Calculated properties

crystal & space group & system & theory & remark & result & measured \\
\hline
tetragonal zinc phosphide & - & at 10 GPa & r²SCAN & - & (V − V0)/V0 -10.04 % & - \\
hexagonal MoAu7 & P-6m2 & - & PET-OMat-S (machine-learned potential) & - & enthalpy of formation 0.20 eV per atom & - \\
monoclinic PbGe3O8 & C2/m & under uniaxial strain of +1.6% in the [010] direction, other dimensions fixed & SCAN & - & calculated bandgap energy 0.55 eV & - \\
Ge3Si & P21/m & +1% biaxial strain in the (001) plane & Tersoff (force field) & without LO-TO splitting & top zone-centre optical mode 482 cm⁻¹ & - \\
trigonal Sn9C7 & P3m1 & - & PET-OMAD-S (machine-learned potential) & doubtful: it includes the strain energy of another functional's geometry & enthalpy of formation 1.00 eV per atom & - \\
tetragonal MnAgIn2Te4 & I-42m & - & PBEsol+DMFT & - & largest lasting magnetic moment of any d shell in the paramagnetic regime 3.934 μB; maximum instantaneous local moment of a d shell 3.998 μB & - \\
tetragonal Mg2CdTe3 & I4/mmm & - & MS-PBEl & - & mean density of states in a window of roughly ±0.2 eV centred on EF 0.163 states/eV per atom & - \\
rock-salt SnS & Fm-3m & at 1.5 GPa & r²SCAN & - & cell volume per atom 23.9 Å³/atom & SnS (Fm-3m) at ambient pressure: volume 24.39 Å³/atom (diffraction) \\
C18H12N4 & P-1 & - & HSE06+D3(BJ) & doubtful: it includes the strain energy of another functional's geometry & enthalpy of formation 0.11 eV per atom & - \\
monoclinic Na3CrH6 & C2/m & - & LDA & - & magnetization M 0.30 μ_B/atom & - \\
TiV3Mn4 & C2/m & - & PET-OMat-S (machine-learned potential) & - & enthalpy of formation -0.32 eV per atom & - \\
SrZrP2O8 & P-3m1 & - & MACE-MPA-0+D3(BJ) (machine-learned potential) & - & lowest Γ-point phonon frequency excluding acoustic modes (imaginary reported as negative) -69.65 cm⁻¹ & - \\